InAl3BP5 [R3m, #160]; DFT (LDA); hole effective mass (harmonic mean over directions) 0.334 m0
Ce2CuRuSi2 [P-4m2], -0.75% biaxial strain in the (001) plane; SevenNet-l3i5 (machine-learned potential); energy difference ΔE with respect to the unstrained lattice 0.962 meV per atom; mean in-plane stress σ_∥ (positive = tensile) -1.066 GPa
MgHfPtZn [P42/mmc, #131]; DFT-PBEsol; lowest ω_opt(Γ) (< 0 if imaginary) 44.65 cm^-1
C14H10Br2 [P21/c, #14]; HLE17; computed band gap E_g 3.75 eV
Mn2Pt3Pd3 [P1]; MS-PBEl; N(E) within ~0.4 eV of E_F 0.821 states/eV per atom; largest single-site spin moment (m_max) 3.800 μ_B
Ag5Cu3 [I4mm]; SCAN+rVV10; formation energy per atom 0.08 eV per atom
Mn5Si3 [P63/mcm], +0.5% biaxial strain in the (0001) plane; DFT (r2SCAN); V/N 11.0 Å^3/atom [experimental value: unstrained Mn5Si3 (P63/mcm): volume = 12.38 Å³/atom (diffraction)]
BaGe3Te4 [Pm, #6]; WC; photon energy at which the absorption coefficient reaches 10 μm⁻¹ 1.069 eV; optical reflectance for 589 nm light 47.95 %; real refractive index (589 nm) 4.272; extinction coefficient k at 589 nm 2.245; real refractive index (193 nm) 1.113; extinction coefficient k at 193 nm 1.868
Na2CdGeS4 [Pmn21, #31]; DFT-PBEsol; median optical transition energy 6.032 eV
36H-SiC [P3m1, #156], -0.75% biaxial strain in the (0001) plane; hybrid DFT (HSE06); effective mass of electrons 0.49 m0 [experimental value: unstrained SiC (phase not stated): electron mass = 0.6 m_e (mean value)]
ZrAgAl [P-62m, #189]; hybrid DFT (HSE06); lowest ω_opt(Γ) (< 0 if imaginary) 94.28 cm^-1
C6H14Cl4CoN2 [P21/c, #14]; SevenNet-0+D3(BJ) (machine-learned potential); formation energy per atom -0.40 eV per atom
GeBi2S2Te2 [Imm2, #44], at 2 GPa; PET-MAD-S 1.6 (machine-learned potential); V/N 28.9 Å^3/atom
La3Pt2CuIn3 [P-62m], +3% shear strain between [0001] and [1-100]; DFT (r2SCAN); ⟨d_NN⟩ 2.909 Å; shortest In–neighbor distance in the first coordination shell 2.732 Å; first-shell In bond distance (max.) 3.538 Å
Rb2SBr4 [I4/mmm]; hybrid DFT (HSE06); V/N 39.1 Å^3/atom
FeGe2 [I4/mcm]; DFT (r2SCAN); formation energy per atom 0.12 eV per atom
K2PdSe2 [Cmc21]; DFT (r2SCAN); V/N 28.0 Å^3/atom
Ag2Sn5 [C2/m, #12]; DFT-PBEsol (remark: without LO-TO splitting); top zone-centre optical mode 145 cm^-1
UPd2Ga3 [P6/mmm, #191]; DFT-PBEsol (remark: not the ground state); formation energy per atom -0.42 eV per atom
CuSn6Sb2 [P-62m, #189], on the lattice of CuIn6Sb2; DFT (r2SCAN) (remark: doubtful); N(E) within ~0.2 eV of E_F 0.417 states/eV per atom
Cd3Zn2Te4Se [Cm, #8]; revM06; computed band gap E_g 2.88 eV
NbVO5 [P4/nmm, #129], +1% uniaxial strain along [001]; PET-OMAD-S (machine-learned potential); V/N 13.5 Å^3/atom
Mn2MoS2Se4 [P3m1]; PBEsol+SOC; N(E) within ~0.2 eV of E_F 0.566 states/eV per atom; largest single-site spin moment (m_max) 2.505 μ_B; magnitude of the largest atomic orbital magnetic moment 0.065 μ_B
IrN2 [P21/c, #14], -0.5% uniaxial strain along [010]; hybrid DFT (HSE06); a 4.820 Å; cell length b 4.861 Å; cell length c 4.861 Å; density ρ 13.50 g/cm^3; ⟨d_NN⟩ 1.617 Å; shortest Ir–neighbor distance in the first coordination shell 2.028 Å
Co3Cu [P-6m2, #187], -1.6% biaxial strain in the (0001) plane; DFT-PBEsol; a 2.422 Å; cell length c 8.162 Å; density ρ 9.627 g/cm^3; ⟨d_NN⟩ 2.419 Å; shortest Cu–neighbor distance in the first coordination shell 2.422 Å; first-shell Cu bond distance (max.) 2.530 Å
TiS2, sheet, on the lattice of HfS2; hybrid DFT (HSE06); ionisation energy 6.83 eV
NbMoSi [Pnma, #62], at 5 GPa; DFT (r2SCAN); N(E) within ~0.4 eV of E_F 0.626 states/eV per atom
AgCu2I4 [P-42m, #111], +2% biaxial strain in the (110) plane, other dimensions held; PBEsol+D3(BJ); N(E) within ~0.2 eV of E_F 0.884 states/eV per atom
In5AsSb4 [R-3m, #166]; PET-MAD-S 1.6 (machine-learned potential); formation energy per atom -0.06 eV per atom
CdB2C8N8 [P-3m1]; r2SCAN+D3(BJ); bulk elastic modulus 19 GPa
Cu3Mo13 [Amm2]; DFT (r2SCAN); V/N 15.0 Å^3/atom
C4Cl3CoO4Si [R3], -1.5% uniaxial strain along [11-20]; r2SCAN+D3(BJ); V/N 18.7 Å^3/atom